Compound & Symmetry & System & Method & Result & experiment \\
\hline
spinel Co₂GeO₄ & - & - & r2SCAN+U & maximum atomic magnetic moment μ_max 2.61 μB; volume magnetization μ0M 0.00 T; energy of the lowest non-ferromagnetic order relative to the ferromagnetic state -1 meV per magnetic atom & ordered moment = 3 μB (for Co, roughly) \\
CoRu2Ga2Al & P4/mmm & - & DFT (r2SCAN) & bulk modulus 199 GPa & - \\
Zr₂Pt & Pnma, orthorhombic & without spin polarization & DFT (r2SCAN) & volume per atom 20.9 Å³/atom & - \\
UB₂C & R-3m, rhombohedral & - & DFT (r2SCAN) & ΔHf -0.49 eV/atom & - \\
NaBeAs & P2₁3, cubic & - & DFT (r2SCAN) & volume per atom 19.1 Å³/atom & NaBeAs (P63/mmc): volume = 18.85 Å³/atom (diffraction) \\
Cs₄NaI₃ & Pm-3m, cubic & - & DFT (PBE) & volume per atom 64.4 Å³/atom & - \\
Sr₂CaMoO₆ & R3, rhombohedral & - & DFT (r2SCAN) & ρ_calc 4.61 g/cc; energy relative to competing phases 83 meV/atom; cohesion energy 5.68 eV/atom & - \\
NaCoN & Cmcm, orthorhombic & - & DFT (r2SCAN) & maximum atomic magnetic moment μ_max 1.83 μB; volume magnetization μ0M 0.00 T; energy of the lowest non-ferromagnetic order relative to the ferromagnetic state -179.3 meV per magnetic atom & - \\